Computed values

[HSE] wurtz-stannite Cu2MgSiS4: calculated band gap = 3.11 eV; vs experiment: band gap 3.2 eV (powder, UV/Vis/NIR diffuse reflectance)
[r²SCAN+rVV10] CaYSbSe4 in P2/m, no. 10: calculated band gap = 0.86 eV
[r²SCAN+U] SrV3O7 in Pmmn: calculated band gap = 2.18 eV
[HSEsol] In31PSe32S16 in Cm, no. 8: calculated band gap = 1.70 eV
[r²SCAN] LiRhIn2 in Fm-3m, no. 225: calculated band gap = 0.00 eV
[HSE] CaTiF5 in C2/c, no. 15: calculated band gap = 3.33 eV
[DD-RSH-CAM] Ba3Nd4O9 in Cc (remark: 4f levels left out): calculated band gap = 6.04 eV
[an optimally tuned hybrid with spin-orbit coupling] In3SbS6 in P21/m, no. 11: calculated band gap = 2.40 eV
[GW (G0W0 from r²SCAN)] Si2ON2 in Cmc21, start: r²SCAN: calculated band gap = 7.71 eV
[HSE] KGeON in Pca21, no. 29: calculated band gap = 4.44 eV
[HSE] tetragonal LaVO4 in I41/amd: calculated band gap = 4.57 eV; vs experiment: LaVO4 (monoclinic monazite, P21/c): band gap 3.5 eV (powder)
[r²SCAN+rVV10] AgCd32Be7Te40 in I-4, no. 82: calculated band gap = 0.00 eV
[G0W0 with spin-orbit coupling] Ag2Ga2Te3S in C2: calculated band gap = 1.39 eV
[HSE] RaSi4O9 in P-6c2, no. 188: calculated band gap = 6.06 eV
[HSE] KHo(CO3)2 in C2/c, no. 15 (remark: 4f levels left out): calculated band gap = 6.28 eV
[r²SCANh] Sc16W15N48S in R3, no. 146: calculated band gap = 2.49 eV
[r²SCAN] La5AlSi2O13 in Pm, no. 6: calculated band gap = 4.93 eV
[r²SCAN+rVV10] ordered CdTe0.5S0.5 in P-4m2, no. 115: calculated band gap = 0.91 eV
[r²SCAN] Lu2HgO4 in Fd-3m, no. 227: calculated band gap = 1.26 eV
[DD-RSH-CAM with spin-orbit coupling] CuPt-ordered In0.5Ga0.5P in R3m, no. 160: calculated band gap = 1.52 eV; vs experiment: band gap 1.85 eV (CuPt-ordered, 298 K, ordered alloy, smallest gap observed)
[r²SCAN] ZrSe2 in Fd-3m, no. 227: calculated band gap = 0.34 eV; vs experiment: ZrSe2 (1T, P-3m1): band gap 1.1 eV
[HSEsol] chalcopyrite CuGaTe2 in I-42d, no. 122: calculated band gap = 1.40 eV; vs experiment: band gap 1.24 eV (300 K, p-type)
[DD-RSH-CAM with spin-orbit coupling] MgInBr3 in Pnma: calculated band gap = 3.03 eV
[PBE0] LuAM (Lu4Al2O9): calculated band gap = 6.47 eV